Calculated properties

crystal; space group; system; theory; remark; result; lab value
rhombohedral Al2NP; R3m, no. 160; -; PET-MAD-S 1.6 (machine-learned potential); -; mean atomic volume 14.9 A^3/atom; -
hexagonal AlTl3; P-6m2, no. 187; -; r2SCAN meta-GGA; -; average Fermi velocity 9.187 10⁵ m/s; -
rhombohedral NbLi7O6; R3, no. 146; (0001) biaxial strain, ε = -2%; DFT (PBEsol); -; "harmonic average of the effective mass of holes over crystal directions 1.210 m₀; total energy per atom referenced to zero strain 4.261 meV atom⁻¹; average in-plane stress (tensile positive) -3.867 GPa"; -
hexagonal Al2SeS; P6_3mc, no. 186; -; DFT-LDA; -; harmonic average of the effective mass of holes over crystal directions 0.465 m₀; -
villiaumite (sodium fluoride); -; (001) biaxial strain, ε = -2%; r2SCAN meta-GGA; doubtful; total energy per atom referenced to zero strain 5.277 meV atom⁻¹; -
cubic HgCu3C; Pm-3m, no. 221; -; DFT (PBE); -; bulk modulus 136 GPa; -
hexagonal TiMo2N3; P-6m2, no. 187; -; DFT (PBE); doubtful: it includes the strain energy of another functional's geometry; heat of formation -0.79 eV/atom; -
delta-niobium nitride; -; -; DFT (PBEsol); -; elastic stiffness constant C44 81.05 GPa; C44 117 GPa (295 K, neutron scattering)
MoN; P63/mmc; +1.6% biaxial strain in the (0001) plane; DFT-LDA; -; electronic density of states near the Fermi level (within about 0.2 eV) 0.413 states/eV per atom; -
monoclinic MoW3S3Se5; Cm, no. 8; (100) biaxial strain, ε = +1.6%; DFT-LDA; -; theoretical bandgap energy 0.64 eV; -
trigonal Te; P3121; +0.75% biaxial strain in the (11-20) plane; PBE+D3(BJ); -; strain along the (11-20) plane normal -0.598 %; -
monoclinic V2NiO3F6; Cc, no. 9; -; PBE+U; -; heat of formation -2.53 eV/atom; -
AlInGa2S6; R3; +1.8% shear strain between [0001] and [1-100]; PBE+D3(BJ); -; CBM effective mass 0.11 m₀; -
pyrophanite (MnTiO3); R-3; -; DFT (PBE); -; maximum site-projected spin moment 3.847 Bohr magnetons; ordered moment 4.6 μB (for Mn, neutron diffraction)
4H-germanium; P6_3/mmc, no. 194; (0001) biaxial strain, ε = +4.5%; DFT (PBEsol); -; theoretical bandgap energy 0.00 eV; -
tetragonal InAl3N4; I4/mmm, no. 139; uniaxial strain ε = +1.2% along [001]; DFT-LDA; -; theoretical bandgap energy 2.00 eV; -
trigonal Zn2SSe; P3m1, no. 156; P3m1 ordered phase, 25% dissimilar pairs; PET-OMat-S (machine-learned potential); -; energy relative to the P3m1 ordering with 38% unlike pairs -0.183 meV atom⁻¹; -
orthorhombic SnZrPb2O6; Pmm2, no. 25; uniaxial strain ε = -1.5% along [100]; DFT (PBE); -; CBM effective mass 0.37 m₀; -
rhombohedral AlTiI6; R3, no. 146; -; LAK; -; theoretical bandgap energy 0.00 eV; -
hexagonal Ca3SeTe2; P-6m2, no. 187; -; rev-vdW-DF2; -; "harmonic average of the effective mass of holes over crystal directions 0.410 m₀; polycrystalline shear modulus in the Voigt-Reuss-Hill approximation 26.03 GPa; Hill-averaged Young's modulus 64.94 GPa; elastic stiffness constant C11 75.21 GPa; elastic stiffness constant C12 26.22 GPa"; -
monoclinic Ge5SnSiC5; Pm, no. 6; uniaxial strain ε = +1% along [010]; r2SCAN meta-GGA; -; electronic density of states near the Fermi level (within about 0.4 eV) 0.122 states/eV per atom; -
tetragonal NiFeB2; I-4m2, no. 119; (100) biaxial strain, ε = +2.4%; DFT (PBE); -; mean atomic volume 8.2 A^3/atom; -
MoWS4; -; 2D slab; DFT (PBEsol); -; E_vac − E_CBM 4.04 eV; -
monoclinic Cu2CdCa3O6; P2/m, no. 10; -; SevenNet-0 (machine-learned potential); without LO-TO splitting; maximum zone-center phonon frequency (no LO-TO splitting) 757 1/cm; -
cubic TiGe; F-43m, no. 216; -; PET-MAD-S 1.6 (machine-learned potential); without LO-TO splitting; maximum zone-center phonon frequency (no LO-TO splitting) 255 1/cm; -
cubic PbFe3; Fm-3m, no. 225; -; DFT (PBEsol); -; lowest zone-center optical phonon frequency (negative if imaginary) 151.0 1/cm; -
tetragonal SnTiSr2O6; P4/mmm, no. 123; P4/mmm ordered phase, 67% dissimilar pairs; r2SCAN0; doubtful: it includes the strain energy of another functional's geometry; energy relative to the ordered Fm-3m structure 7.227 meV atom⁻¹; -
monoclinic Nb3TaP4; C2, no. 5; under biaxial strain of +3% in the (001) plane, other dimensions fixed; r2SCAN+D3(BJ)-ATM; -; "total energy per atom referenced to zero strain 41.22 meV atom⁻¹; average in-plane stress (tensile positive) 12.96 GPa"; -
TaIrCo2; P4/mmm; at 15 GPa; r2SCAN+rVV10; -; theoretical bandgap energy 0.00 eV; -
orthorhombic MoW; Cmmm, no. 65; (100) biaxial strain, ε = -1%; DFT (PBEsol); -; lowest zone-center optical phonon frequency (negative if imaginary) 145.9 1/cm; -
monoclinic Ni4Si3Ge; Pm, no. 6; uniaxial strain ε = +1% along [100]; DFT (PBE); -; mean atomic volume 12.7 A^3/atom; -
cubic dipotassium sodium hexafluoroaluminate (K2NaAlF6); Fm-3m, no. 225; (111) biaxial strain, ε = -1%; DFT (PBEsol); -; CBM effective mass 0.53 m₀; -